crystal & symmetry & system & lab value & theory & remark & result \\
\hline
rhombohedral Mg$_{4}$Zn$_{3}$O$_{7}$ & R3m & -3% biaxial strain parallel to (11$\bar{2}$0) & - & BLYP & - & calculated smallest direct gap 2.812 eV \\
Si2HCl5 & P21/c & at 1.5 GPa & - & r2SCAN+D3(BJ)-ATM & doubtful & electron effective mass 2.17 m_e \\
cubic Ti$_{6}$IrPd & Pm$\bar{3}$ & - & - & LDA & - & calculated band gap 0.0 eV \\
Ag2ZnSnSTe3 & Cm & -2% biaxial strain in the (001) plane & - & GGA-PBEsol & - & lattice constant a 8.283 Å; lattice constant b 8.497 Å; lattice constant c 7.633 Å; density 5.979 g/cm³; mean distance to the nearest neighbour 2.503 Å; shortest distance from Zn to its first shell of neighbours 2.338 Å \\
rhombohedral CB$_{4}$Cl$_{6}$O & R3m & - & - & GW (G₀W₀@HSE06) & - & calculated band gap 7.4 eV \\
trigonal BaRhO$_{6}$I & P312 & at 15 GPa & - & TASK & - & electron effective mass 1.39 m_e \\
orthorhombic Tilden's reagent (NOCl) & Pnma & - & - & rVV10 & doubtful & lattice constant b 3.585 Å; mean distance from the Cl site to its first shell of neighbours 2.522 Å \\
USSe & Pnma & - & - & rVV10 & - & volume 23 Å³/atom \\
Cs2PbHgCl6 & Fm-3m & - & - & PET-MAD-S 1.6+D3(BJ) (machine-learned potential) & - & formation energy -1.7 eV/atom \\
monoclinic Ta$_{2}$Se$_{3}$ & P2$_{1}$/m & +3% biaxial strain parallel to (001) & - & PET-OMat-S (machine-learned potential) & - & volume 21 Å³/atom \\
Ba2Cu2PAs & P-6m2 & -1.5% biaxial strain in the (10-10) plane & - & GGA-PBEsol & - & density of states within about 0.2 eV of the Fermi level 0.144 states/eV per atom; energy relative to the unstrained cell 4.297 meV/atom; mean in-plane stress, positive in tension -1.959 GPa \\
monoclinic arsenic(II) sulfide (AsS) & C2/m & - & - & rev-vdW-DF2 & - & density of states within about 0.2 eV of the Fermi level 0.091 states/eV per atom \\
tetragonal ScRhInAl$_{4}$ & P4/mmm & - & - & MS0 & - & density of states within about 0.2 eV of the Fermi level 0.278 states/eV per atom \\
hexagonal PbZnSSe & P6$_{3}$mc & - & - & GGA-PBEsol & - & formation energy -0.5 eV/atom \\
rhombohedral Y$_{2}$CoCrO$_{6}$ & R$\bar{3}$ & - & - & vdW-DF-cx & - & magnetic moment 0.3 μB/atom \\
monoclinic Ti$_{3}$VO$_{8}$ & Pm & - & - & PBEsol+DMFT & - & largest lasting moment of a d shell in the paramagnet 0.938 μB; largest instantaneous moment of a d shell 1.575 μB \\
trigonal Hf$_{3}$ZrSe$_{7}$Te & P3m1 & - & - & r²SCAN & doubtful: it includes the strain energy of another functional's geometry & formation energy -1.5 eV/atom \\
trigonal InGa$_{2}$TeSe$_{2}$ & P3m1 & -2% biaxial strain parallel to (0001) & - & GW (G₀W₀@HSE06) & - & calculated band gap 1.7 eV \\
tetragonal Li$_{2}$ZnGeSe$_{4}$ & I$\bar{4}$2m & - & Li2ZnGeSe4 (Pc): band gap 2.5 eV (powder, diffuse reflectance) & HSE & - & calculated smallest direct gap 2.322 eV \\
tetragonal Sr$_{2}$Au$_{2}$Bi & P4/mbm & - & - & GGA-PBEsol & - & volume 28 Å³/atom \\
triclinic C$_{7}$H$_{6}$ClN$_{3}$O$_{4}$S$_{2}$ & P1 & (001) in-plane biaxial strain of +1.5%, no out-of-plane cell relaxation & - & r2SCAN+D3(BJ) & doubtful: the k-points may have missed a band edge, or a crossing of bands & electron effective mass 5.29 m_e \\
Co3RuAg6Cu6 & Pm & +1% uniaxial strain along [100] & - & GGA-PBEsol & - & volume 13 Å³/atom \\
tetragonal Hf$_{2}$Cu$_{2}$PbSiAs$_{2}$ & P$\bar{4}$m2 & - & - & GGA-PBEsol & without LO-TO splitting & highest zone-center phonon 323 cm-1 \\
alpha-Bi$_{2}$SeO$_{5}$ & Aem2 & applied [001]–[100] shear of +5.4% & - & MACE-MPA-0+D3(BJ) (machine-learned potential) & - & energy relative to the unstrained cell 4.124 meV/atom; shear stress 1.516 GPa \\